Simulation summary

Ag$_3$CuF$_8$ (space group R$\bar{3}$m), substitutional Au on the Cu site, 1 in 4; r²SCAN+rVV10; ΔE$_{sub}$: 2.9 eV
Cs2Ge3Te5 (space group C2/m), (010) surface, 4.3 Å film; HISS; calculated min. direct gap: 1.160 eV
orthorhombic MnAl$_6$, substitutional Pd on the Mn site, 1 in 6; r²SCAN; ΔE$_{sub}$: -0.9 eV
Sr$_8$Ag(001) slab (space group I4/mmm), 6.6 Å film; PBEsol; mean density of states in a window of roughly ±0.2 eV centred on E$_F$: 1.147 states/eV per atom
Cr$_5$Mn, (100) thin film, about 13 Å thick ({100} on the underlying cubic axes); PBEsol+DMFT; calculated VBM–CBM gap: 0.0 eV
Ti$_4$Ta$_2$C$_5$(110) slab (space group C2/m), 8.8 Å film; PBEsol; mean density of states in a window of roughly ±0.2 eV centred on E$_F$: 0.529 states/eV per atom
Ir$_2$Cu$_3$Al$_3$ (space group P3m1), neutral Al vacancy (6-fold site), 32-atom cell, from the pure elements; PET-OMAD-S (machine-learned potential); formation enthalpy: 1.8 eV
TaWMo$_2$ (space group Imm2), neutral W antisite on the Mo site (next to 2 Mo, 4 Ta and 2 W), 36-atom cell, from the pure elements; PET-OMat-S (machine-learned potential); formation enthalpy: 0.1 eV
VCr$_2$Pt$_8$ (space group Immm); r²SCAN+rVV10; net magnetization: 0.5 Bohr magnetons per atom
ZnO$_2$ (space group Pa$\bar{3}$), substitutional Ir on the Zn site, 1 in 8; r²SCAN; calculated maximum bandgap in the neighbourhood of the Fermi energy: 0.705 eV; calculated energy gap between occupied and unoccupied states: 0.000 eV; vs measured: ZnO2 (Pa-3): band gap = 4.5 eV (nanostructure, optical measurement)
Ga4Bi3Sb (space group P-43m); HSE06; calculated VBM–CBM gap: 0.0 eV
Co$_4$PtNi$_2$ (space group Cm); v2-sregTM; mean density of states in a window of roughly ±0.4 eV centred on E$_F$: 1.075 states/eV per atom; spin polarization near E$_F$: -71.09 %; largest single-site spin moment (m$_{max}$): 1.848 μ_B
Ba$_3$In$_2$O$_4$S$_2$(101) slab (space group I4/mmm), 12.7 Å film; HSE06; ionization potential (IP): 5.2 eV
MgAuZn$_2$(100) slab (space group I$\bar{4}$m2), 8.1 Å film; rev-vdW-DF2 (remark: doubtful); WF: 4.2 eV
CdZrBi (space group P4/nmm); vdW-DF-cx; mean density of states in a window of roughly ±0.4 eV centred on E$_F$: 0.501 states/eV per atom
Ba$_2$SrGa(110) slab (space group P4/mmm), 5.8 Å film; HSE06; calculated VBM–CBM gap: 0.0 eV
HfW$_3$Pd$_4$Si$_4$ (space group Pm); PBEsol; density ρ: 12.08 g cm⁻³; mean NN distance: 2.456 Å; unit cell dimension a: 6.379 Å; unit cell dimension b: 3.690 Å; c lattice constant: 7.409 Å; β angle of the conventional unit cell: 90.77 degrees
BiIO$_4$ (space group Pca2$_1$); rVV10; E$_{form}$: -1.0 eV per atom
Pd$_4$Al (space group P2$_1$3), substitutional Ni on the Pd site (site 1 of 2), 6.25% Ni; r²SCAN; mean density of states in a window of roughly ±0.4 eV centred on E$_F$: 0.670 states/eV per atom
Li$_5$AuO$_4$ (space group C2/m), substitutional S on the O site, 1 in 16; optB88-vdW (remark: doubtful: it includes the strain energy of another functional's geometry); ΔE$_{sub}$: 2.5 eV
LaY$_3$N$_4$ (space group Pm$\bar{3}$m); LDA; calculated VBM–CBM gap: 0.0 eV
Zr12AgAl3 (space group P4/mmm), neutral Zr vacancy (site 2 of 5), 32-atom cell, from the pure elements; r²SCAN; formation enthalpy: 2.1 eV
Pb$_3$SnSe$_3$Te(110) slab (space group P4mm), 9.4 Å film; HSE06; calculated min. direct gap: 0.586 eV
TaW$_3$SSe$_7$ (space group Cm), neutral Se vacancy (site 2 of 7), 24-atom cell; HSE06 (remark: doubtful: the average over energy may be far from the value at the Fermi level itself, and can even change the other way); mean density of states in a window of roughly ±0.4 eV centred on E$_F$: 0.062 states/eV per atom